PET-OMat-S (machine-learned potential) predicts that Ga3AlN4 (P-43m) has an average volume per atom of 11.5 A^3/atom. r2SCAN+SOC predicts that PbBi2Te4 (I-4m2) (remark: doubtful: it includes the strain energy of another functional's geometry) has a formation energy of -0.14 eV atom⁻¹. In experiments on PbBi2Te4 (R-3m), the formation enthalpy is -150 kJ/mol. EAM (force field) predicts that fluorite-type Al2Cu (Fm-3m) (at 10 GPa) has an average volume per atom of 15.5 A^3/atom. In the lab, Al2Cu (I4/mcm) at ambient pressure shows a volume of 14.96 Å³/atom (diffraction). MACE-MPA-0 (machine-learned potential) gives GaAlSb2 (Pmc21) (shear strain of +5.4% between the [100] and [010] directions) an E(ε) − E(0) of 6.632 meV per atom and a shearing stress (τ) of 1.309 GPa.